Calculated properties

According to HSE06, GaB2Sb3 (space group P3m1, trigonal) (remark: doubtful) has a calculated band-gap energy of 0.33 eV.
At the r2SCAN level, ScAuGe (space group F-43m) shows a calculated band-gap energy of 0.38 eV.
According to rSCAN, Sn2Ir (space group I4/mcm, tetragonal) (remark: doubtful: it includes the strain energy of another functional's geometry) has a ΔE_f of -0.22 eV atom⁻¹.
According to MACE-MPA-0 (machine-learned potential), SrBaKO6I (space group R3, rhombohedral) has a Voigt–Reuss–Hill shear modulus of 18.87 GPa, a Young's modulus E in the Hill approximation of 49.34 GPa, a C11 of 65.40 GPa, a C12 of 18.53 GPa, a C13 of 35.02 GPa and a C33 of 88.86 GPa.
According to PET-OMat-S (machine-learned potential), Al3Ni2Ru (space group P4/mmm, tetragonal) has a C44 of 106.0 GPa, a VRH Poisson's ratio of 0.271, a longitudinal sound velocity v_l (polycrystalline) of 6.605 km/s, a v_t (polycrystal) of 3.701 km/s and a Θ_D (elastic) of 527.1 K.
At the r2SCAN level, CuSbTe (space group Pmn21) shows a V/N of 24.2 Å³/atom.
Experimentally, CoGa (Pm-3m) has a volume of 11.98 Å³/atom (diffraction). At the r2SCAN level, B2 CoGa (space group Pm-3m) shows a V/N of 11.5 Å³/atom.
According to LDA, PtAu (space group P4/mmm) (3 + 3 superlattice) has a DOS near E_F (about ±0.4 eV) of 0.861 states/eV per atom.
At the rev-vdW-DF2 level, FrCdCl3 (space group P63/mmc) (remark: doubtful: it includes the strain energy of another functional's geometry) shows a ΔE_f of -1.62 eV atom⁻¹.
At the PET-MAD-S 1.6 (machine-learned potential) level, Ba4Te3O (space group Pm-3m, cubic) shows a compression modulus of 34 GPa.
At the B1WC level, Mg2SrAsP (space group P3m1, trigonal) (1 + 1 superlattice) shows a calculated band-gap energy of 2.09 eV.
According to SCAN, rutile SnO2 has a relative energy vs. the Cc polymorph of -514.4 meV per atom.
According to PET-MAD-S 1.6 (machine-learned potential), SnSr6S8 (space group Fm-3m, cubic) (remark: without LO-TO splitting) has a highest phonon wavenumber at q = 0 (without LO–TO splitting) of 266 cm-1.
At the WC level, Cu2AgPd3 (space group P4/mmm, tetragonal) shows a calculated band-gap energy of 0.00 eV.
At the LDA level, NbTaBaO6 (space group Cm, monoclinic) shows a hole eff. mass (directional harmonic avg.) of 1.174 m_0 and a mixing energy relative to BaTa2O6 and BaNb2O6 in the C2/m structure of -0.242 meV per atom.
According to r2SCAN, Cu5As (space group Cmmm, orthorhombic) has a calculated band-gap energy of 0.00 eV.